{"compound": "hexagonal SnGe(0001) slab", "space_group": "P-6m2, #187", "system": "7.0 Å film, hydrogen-capped", "method": "DFT (PBE)", "E_vac − E_CBM [eV]": 4.39}
{"compound": "rhombohedral ZnSiBi₂(11-20) slab", "space_group": "R3m, #160", "system": "9.0 Å film", "method": "r²SCAN+SOC", "electron work function [eV]": 4.22}
{"compound": "hexagonal Ti₄InC₂Sb", "space_group": "P-6m2, #187", "system": "neutral vacancy on the Ti sublattice (site 2 of 2), 32-atom cell", "method": "RPBE", "electronic density of states near the Fermi level (within about 0.4 eV) [states/eV per atom]": 0.545}
{"compound": "monoclinic Al₂AsN(010) slab", "space_group": "Cm, #8", "system": "7.1 Å film", "method": "DFT-LDA", "E_vac − E_CBM [eV]": 4.01}
{"compound": "PtNiSi2", "space_group": "Pmc21", "method": "DFT-LDA", "electronic density of states near the Fermi level (within about 0.2 eV) [states/eV per atom]": 0.233}
{"compound": "trigonal FeCoNi", "space_group": "P3m1, #156", "method": "EAM (force field)", "Hill-averaged shear modulus GH [GPa]": 55.33, "E_VRH [GPa]": 148.4, "C11 [GPa]": 273.1, "C12 [GPa]": 114.2, "C13 [GPa]": 82.23, "C33 [GPa]": 297.6, "measured": "FeCoNi (Fm-3m): Young's modulus 162 GPa (polycrystal); FeCoNi (fcc, Fm-3m): shear modulus 62.1 GPa"}
{"compound": "PdAu", "system": "(11-20) film, about 8 Å thick, with Cu for the outermost Au", "method": "DFT (PBEsol)", "mean nearest-neighbour (NN) spacing [Å]": 2.583}
{"compound": "rhombohedral Al₂NP", "space_group": "R3m, #160", "method": "HSE06 hybrid DFT", "theoretical largest gap near EF [eV]": 0.200, "theoretical HOMO-LUMO gap [eV]": 0.200}
{"compound": "AgCuS", "space_group": "Pnma", "system": "(010) surface, 4.0 Å film", "method": "DFT (PBEsol)", "surface energy per unit area [J/m²]": 0.38}
{"compound": "bcc elemental potassium", "method": "optB88-vdW", "theoretical band gap Eg [eV]": 0.00, "measured": "band gap 0 eV (a metal, no gap)"}
{"compound": "rhombohedral RhCo(11-20) slab", "space_group": "R-3m, #166", "system": "4.0 Å film", "method": "DFT (PBE)", "surface energy per unit area [J/m²]": 2.24}
{"compound": "rhombohedral ZnHfO₃(11-20) slab", "space_group": "R3c, #161", "system": "7.9 Å film", "method": "DFT (PBEsol)", "E_vac − E_CBM [eV]": 3.55}
{"compound": "monoclinic ZnCdTe₂", "space_group": "Pm, #6", "method": "bond-order (force field)", "volume [Å3/atom]": 30.6}
{"compound": "orthorhombic AuCuSn₂", "space_group": "Pnnm, #58", "method": "MACE-MPA-0 (machine-learned potential)", "softest optical mode frequency at q = 0 (negative if unstable) [1/cm]": 25.04}
{"compound": "trigonal HfSiC₂(11-20) slab", "space_group": "P3m1, #156", "system": "6.7 Å film", "method": "WC", "theoretical band gap Eg [eV]": 1.14}
{"compound": "MgZn3O4", "space_group": "Pm-3m", "method": "DFT (PBE)", "ε(0)": 23.0}
{"compound": "monoclinic InGaSb₂", "space_group": "Cm, #8", "method": "PET-OMat-S (machine-learned potential)", "volume [Å3/atom]": 26.4}
{"compound": "cubic Si₃Ge₅", "space_group": "P-43m, #215", "method": "GFN1-xTB (tight binding)", "incompressibility [GPa]": 74}
{"compound": "monoclinic InGaSe₂", "space_group": "Cm, #8", "method": "GLLB-SC", "theoretical smallest valence-to-conduction band gap at the same k-point [eV]": 1.125}
{"compound": "stannite Cu₂CoSiS₄", "system": "neutral Si-on-Cu antisite defect, 32-atom cell", "method": "TPSS", "remark": "not the ground state", "electronic density of states near the Fermi level (within about 0.4 eV) [states/eV per atom]": 0.206, "electron spin polarization in an energy window around EF [%]": -86.98, "total spin magnetic moment of the cell [Bohr magnetons]": 9.002, "largest local spin magnetic moment μ_spin [Bohr magnetons]": 1.851}
{"compound": "Na2MnCl4", "space_group": "Pbam", "system": "(010) surface, 11.8 Å film", "method": "DFT (PBEsol)", "largest local spin magnetic moment μ_spin [Bohr magnetons]": 4.260}
{"compound": "orthorhombic In₅AlAs₄P₂", "space_group": "Pmm2, #25", "system": "substitutional Sn impurity at the In site (site 2 of 3), 1 in 10", "method": "MACE-MPA-0 (machine-learned potential)", "substitutional energy [eV]": 0.70}
{"compound": "trigonal Ti₃Co₃GeSi₂", "space_group": "P31m, #157", "system": "neutral Ge-on-Si antisite defect, 27-atom cell", "method": "DFT (PBEsol)", "electronic density of states near the Fermi level (within about 0.4 eV) [states/eV per atom]": 0.731}
{"compound": "orthorhombic VNbO₄(100) slab", "space_group": "Imm2, #44", "system": "4.0 Å film", "method": "DFT (PBEsol)", "largest local spin magnetic moment μ_spin [Bohr magnetons]": 1.600}